{"compound": "orthorhombic Ba2YInTe5", "space_group": "No. 36", "method": "RPBE", "theoretical lowest direct bandgap [eV]": 0.86, "experiment": "band gap 1.36 eV (powder, diffuse reflectance)"}
{"compound": "tetragonal NaInTe2", "space_group": "No. 140", "method": "PBE0", "theoretical lowest direct bandgap [eV]": 2.24}
{"compound": "Ba8Sn4S15", "space_group": "Pca21", "method": "HSE06 hybrid DFT", "theoretical lowest direct bandgap [eV]": 2.98, "experiment": "band gap 2.31 eV (orthorhombic)"}
{"compound": "tetragonal NaYTe4O10", "space_group": "No. 133", "system": "geometry optimized with r2SCAN", "method": "CAM-B3LYP", "theoretical lowest direct bandgap [eV]": 7.50}
{"compound": "orthorhombic I", "method": "B3LYP", "remark": "it relaxed far from the starting structure", "theoretical lowest direct bandgap [eV]": 2.54, "experiment": "band gap 1.3 eV"}
{"compound": "Gd3Ga5O12 garnet", "system": "geometry optimized with r2SCAN", "method": "HISS", "theoretical lowest direct bandgap [eV]": 6.18, "experiment": "band gap 5.7 eV (garnet, 298 K)"}
{"compound": "defect chalcopyrite CdGa2S4", "system": "geometry optimized with r2SCAN", "method": "an optimally tuned hybrid with spin-orbit coupling", "theoretical lowest direct bandgap [eV]": 3.81, "experiment": "smallest direct gap 3.44 eV (optical absorption)"}
{"compound": "calciotantite (CaTa4O11)", "method": "r²SCAN+D3", "theoretical lowest direct bandgap [eV]": 4.18, "experiment": "band gap 4.4 eV (powder)"}
{"compound": "orthorhombic YFeO3", "space_group": "Pnma", "system": "on the r2SCAN+U structure", "method": "mBJ", "theoretical lowest direct bandgap [eV]": 2.63, "experiment": "band gap 2.6 eV (n-type electrode)"}
{"compound": "rhombohedral InF3", "space_group": "No. 167", "system": "geometry optimized with r2SCAN", "method": "G₀W₀@HSE06", "theoretical lowest direct bandgap [eV]": 9.13, "experiment": "band gap 8.2 eV"}
{"compound": "orthorhombic CoNb2O6", "space_group": "No. 60", "method": "HSEsol", "theoretical lowest direct bandgap [eV]": 3.53}
{"compound": "AgGaTe2", "space_group": "I-42d", "method": "HSE06+D3", "theoretical lowest direct bandgap [eV]": 1.38, "experiment": "band gap 1.35 eV (chalcopyrite)"}
{"compound": "BaCuSeF", "space_group": "P4/nmm", "system": "on the r2SCAN structure", "method": "DD-RSH-CAM with spin-orbit coupling", "theoretical lowest direct bandgap [eV]": 3.32, "experiment": "band gap 3.0 eV (P4/nmm, 298 K, bulk, undoped)"}
{"compound": "RbAg2SbS4", "space_group": "P3221", "method": "rVV10", "theoretical lowest direct bandgap [eV]": 0.58}
{"compound": "monoclinic Pb3Bi(PO4)3", "space_group": "No. 9", "method": "HSE06, corrected for spin-orbit coupling", "theoretical lowest direct bandgap [eV]": 4.29}
{"compound": "olivine-type LiMgPO4", "method": "HSEsol", "theoretical lowest direct bandgap [eV]": 7.63}
{"compound": "BiVO2(SeO3)2", "space_group": "P21/c", "method": "HSEsol", "theoretical lowest direct bandgap [eV]": 3.81}
{"compound": "green phase BaTm2CuO5", "method": "r²SCAN0", "remark": "4f levels left out", "theoretical lowest direct bandgap [eV]": 5.28}
{"compound": "marcasite-type RuAs2", "method": "DFT (PBEsol)", "theoretical lowest direct bandgap [eV]": 0.80}
{"compound": "orthorhombic CsPbBr3", "space_group": "No. 62", "system": "r2SCAN+rVV10 optimized structure", "method": "r²SCAN0", "theoretical lowest direct bandgap [eV]": 3.53}
{"compound": "α-AgGaO2", "space_group": "R-3m", "method": "r2SCAN meta-GGA", "theoretical lowest direct bandgap [eV]": 2.28, "experiment": "AgGaO2 (β, Pna21): band gap 2.1 eV"}
{"compound": "monoclinic NaH3Se2O6", "space_group": "No. 14", "method": "r²SCAN0", "theoretical lowest direct bandgap [eV]": 7.17, "experiment": "optical gap 4.9 eV (single crystal, 298 K, approximate value, optical absorption edge)"}
{"compound": "cerussite (PbCO3)", "method": "DFT (PBE)", "theoretical lowest direct bandgap [eV]": 3.35, "experiment": "band gap 4.4 eV"}
{"compound": "orthorhombic GeSe", "system": "r2SCAN+rVV10 optimized structure", "method": "B3LYP", "remark": "it relaxed far from the starting structure", "theoretical lowest direct bandgap [eV]": 1.88, "experiment": "smallest direct gap 1.15 eV (single crystal, room-temperature absorption)"}
{"compound": "cubic EuTiO3", "space_group": "No. 221", "method": "HSEsol", "theoretical lowest direct bandgap [eV]": 0.54}
{"compound": "orthorhombic Rb4Ge(P2Se6)2", "space_group": "No. 29", "method": "LAK", "theoretical lowest direct bandgap [eV]": 1.83}
{"compound": "RbBO2", "space_group": "R-3c", "method": "PBE0", "theoretical lowest direct bandgap [eV]": 6.34}
{"compound": "tetragonal CoSb2O6", "space_group": "No. 136", "method": "r²SCAN0", "theoretical lowest direct bandgap [eV]": 3.42, "experiment": "optical gap 1.82 eV (powder, UV-visible spectroscopy)"}
{"compound": "monoclinic K2CuGa3Se6", "space_group": "No. 15", "system": "r2SCAN+rVV10 optimized structure", "method": "an optimally tuned hybrid with spin-orbit coupling", "theoretical lowest direct bandgap [eV]": 3.08}
{"compound": "orthorhombic Tl2Cu2SnS4", "space_group": "No. 72", "method": "rVV10", "theoretical lowest direct bandgap [eV]": 0.56}
{"compound": "andradite (Ca3Fe2Si3O12)", "method": "r2SCAN meta-GGA", "theoretical lowest direct bandgap [eV]": 2.00}
{"compound": "alpha-Cd3As2", "space_group": "No. 142", "method": "r²SCAN0", "theoretical lowest direct bandgap [eV]": 0.86, "experiment": "optical gap 0.2 eV (5 K, infrared reflectivity)"}